How well do first-principles methods describe CePt4P2 (Pnma)?

Volume. Calculations give 17.1 Å³/atom with r2SCAN. Experiment gives 16.82 Å³/atom (295 K, diffraction).